At the r2SCAN+D3(BJ)-ATM level, the (11-20) surface of Al3As5B2 [No. 160] (7.5 Å film) shows a theoretical smallest direct gap of 1.274 eV.

According to DFT-PBEsol, BaBiCa2PbSSb [No. 107] (remark: doubtful: the cell and its end members may not have kept one structure) has an energy of mixing from Ba2Ca2SbBiS and Pb2Ca2SbBiS in the I4mm structure of -14.45 meV/atom.

At the DFT-PBEsol level, a neutral Al-on-Pt antisite defect in Al2LaPdPt [No. 129] (30-atom cell) shows a density of states within about 0.4 eV of the Fermi level of 0.651 states/eV per atom.

At the DFT-PBEsol level, the (010) surface of Ag4Au3 [No. 71] (4.1 Å film) shows a surface energy of 1.18 J/m2.

At the MACE-MPA-0 (machine-learned potential) level, RbAuO2 [P21/m] shows a volume of 23.3 Å³/atom. Experiment gives RbAuO2 (Cmcm) a volume of 20.89 Å³/atom (diffraction).

According to DFT-PBEsol, the (100) surface of CaCd2Cu9 [No. 127] (4.1 Å film) has a surface energy of 1.47 J/m2.

According to DFT-PBEsol, the (100) surface of Pb5S3SeTe [No. 44] (8.5 Å film) has an ionization potential of 4.25 eV.

At the DFT-PBEsol level, Al substituting for B (next to 1 B and 8 Fe) in Fe6B2Ge [Immm] (1 in 8) shows a density of states within about 0.4 eV of the Fermi level of 0.919 states/eV per atom, a spin polarisation near the Fermi level of -31.82 %, a net spin moment of the cell of 40.62 μB and a largest spin moment on one atom of 2.129 μB.

According to SevenNet-0 (machine-learned potential), the (010) surface of AsCdGeP [No. 9] (16.5 Å film) has a surface energy of 0.46 J/m2.

At the DFT-PBEsol level, Al substituting for Zn in Ba4AgZn [P4/mmm] (1 in 4) (remark: doubtful: the average over energy may be far from the value at the Fermi level itself, and can even change the other way) shows a density of states within about 0.4 eV of the Fermi level of 1.011 states/eV per atom.

At the r2SCAN+rVV10 level, a neutral Ti vacancy defect in Al5RuTi [No. 123] (28-atom cell) shows a density of states within about 0.4 eV of the Fermi level of 0.364 states/eV per atom.

At the DFT (r2SCAN) level, Co2InTa [No. 225] shows a density of states within about 0.4 eV of the Fermi level of 0.284 states/eV per atom, a spin polarisation near the Fermi level of 47.63 % and a largest spin moment on one atom of 1.191 μB.